Simulation summary

In the lab, undoped MgSiO3 (enstatite, Pbca) shows a band gap of 8.8 eV (300 K, normal-incidence specular reflectance). Mo substituting for Mg (Mo(Mg)) in bridgmanite (magnesium metasilicate) in Pnma (substitution level 1/8) was studied in GW (G0W0 from r²SCAN), where its calculated maximum gap around the Fermi energy equals 4.243 eV and its calculated E_gap (HOMO-LUMO) equals 4.243 eV.

KLiRhF6 in P312 was studied in hybrid DFT (HSE06) (remark: doubtful), where its calculated maximum gap around the Fermi energy equals 2.268 eV.

Ni substituting for Li (Ni(Li)) in a sheet of LiH2N (with 12.5% nickel) was studied in hybrid DFT (HSE06) (remark: doubtful: the cells may differ in a second way, such as a distortion that only some of them made, so their differences needn't come from the stated change), where its calculated maximum gap around the Fermi energy equals 2.694 eV and its calculated E_gap (HOMO-LUMO) equals 2.694 eV.

Within DFT (r2SCAN), C substituting for Ga (C(Ga)) in hexagonal YGaO3 in P63cm (substitution level 1/6) is found to have a calculated maximum gap around the Fermi energy of 2.863 eV and a calculated E_gap (HOMO-LUMO) of 0.000 eV.

Ba2V3O9 in P21 was studied in r²SCANh (remark: doubtful), where its calculated maximum gap around the Fermi energy equals 2.136 eV.

Within r²SCANh, Hg2Zn2Se3Te in P-4m2 is found to have a calculated maximum gap around the Fermi energy of 0.620 eV and a calculated E_gap (HOMO-LUMO) of 0.620 eV.

Within r²SCAN+D3(BJ), C substituting for N (C(N)) (site 5 of 8) in ZnN6 in P1 (substitution level 1/24) is found to have a calculated maximum gap around the Fermi energy of 2.285 eV and a calculated E_gap (HOMO-LUMO) of 1.152 eV.

C substituting for B (C(B)) in CsB3H3 in Fm-3m (substitution level 1/24) was studied in TM, where its calculated maximum gap around the Fermi energy equals 3.919 eV and its calculated E_gap (HOMO-LUMO) equals 0.000 eV.

wolframite-type scandium tantalate in P2/c was studied in B3PW91, where its calculated maximum gap around the Fermi energy equals 6.041 eV and its calculated E_gap (HOMO-LUMO) equals 6.041 eV.

Within DSH, neutral As on the P site (As(P)) (next to 4 Ga) in InGaPAs in P-4m2 (simulation box of 32 atoms) is found to have a calculated maximum gap around the Fermi energy of 1.333 eV and a calculated E_gap (HOMO-LUMO) of 1.333 eV.

LiTlPb2O6 in R3 was studied in M11, where its calculated maximum gap around the Fermi energy equals 5.766 eV and its calculated E_gap (HOMO-LUMO) equals 5.766 eV.

Experiment gives HgS (F-43m) an optical gap of 0.54 eV (film, absorption edge from transmission and reflection). Bi substituting for Hg (Bi(Hg)) in metacinnabar (mercury sulfide) (substitution level 1/16) was studied in hybrid DFT (HSE06), where its calculated maximum gap around the Fermi energy equals 0.880 eV and its calculated E_gap (HOMO-LUMO) equals 0.000 eV.

Within hybrid DFT (HSE06), oxide argyrodite Li6PO5Br is found to have a calculated maximum gap around the Fermi energy of 7.064 eV and a calculated E_gap (HOMO-LUMO) of 7.064 eV.

Within hybrid DFT (HSE06), Ag2SiTe3 in Cc is found to have a calculated maximum gap around the Fermi energy of 0.960 eV and a calculated E_gap (HOMO-LUMO) of 0.960 eV.

NaBeAs in P63/mmc was studied in mBJ, where its calculated maximum gap around the Fermi energy equals 2.266 eV and its calculated E_gap (HOMO-LUMO) equals 2.266 eV.

Within DFT (r2SCAN), In3Ga5P7As in Cm is found to have a calculated maximum gap around the Fermi energy of 1.333 eV and a calculated E_gap (HOMO-LUMO) of 1.333 eV.

Within SOGGA11-X, HfTi2GeO8 in Pmm2 is found to have a calculated maximum gap around the Fermi energy of 5.734 eV and a calculated E_gap (HOMO-LUMO) of 5.734 eV.

Experiment gives CdS (P63mc) a band gap of 2.4 eV (295 K). greenockite (cadmium sulphide) was studied in DFT (r2SCAN), where its calculated maximum gap around the Fermi energy equals 1.633 eV and its calculated E_gap (HOMO-LUMO) equals 1.633 eV.

KInTe2 in I4/mcm was studied in mBEEF, where its calculated maximum gap around the Fermi energy equals 1.445 eV and its calculated E_gap (HOMO-LUMO) equals 1.445 eV.

In the lab, undoped HfS3 (P21/m) shows a band gap of 1.95 eV. Within HSE06+D3(BJ), Ge substituting for S (Ge(S)) (site 3 of 3) in hafnium trisulfide in P21/m (substitution level 1/24) (remark: doubtful) is found to have a calculated maximum gap around the Fermi energy of 0.601 eV.

S substituting for Te (site 5 of 6) in Mg3CdZn2Te6 in P1 (1 in 24) was studied in DD-RSH-CAM, where its calculated maximum gap around the Fermi energy equals 2.776 eV and its calculated E_gap (HOMO-LUMO) equals 2.776 eV.

Experimentally, InSe (R3m) has a band gap of 1.32 eV (rhombohedral, indirect). γ-InSe in R3m was studied in DFT-PBEsol, where its calculated maximum gap around the Fermi energy equals 0.299 eV and its calculated E_gap (HOMO-LUMO) equals 0.299 eV.

As measured, undoped CuBS2 (I-42d) has a band gap of 3.61 eV (powder, UV-Vis diffuse reflectance). Within DD-r²SCANH, C substituting for B in CuBS2 in I-42d (1 in 10) is found to have a calculated maximum gap around the Fermi energy of 1.206 eV, a calculated E_gap (HOMO-LUMO) of 1.004 eV, a total magnetic moment per cell of 1 Bohr magnetons and a maximum atom-resolved spin moment of 0.179 Bohr magnetons.

Within hybrid DFT (HSE06), a neutral O vacancy (site 2 of 4) in MgZrNb2O8 in C2 (24-atom cell) is found to have a calculated maximum gap around the Fermi energy of 2.694 eV and a calculated E_gap (HOMO-LUMO) of 1.764 eV.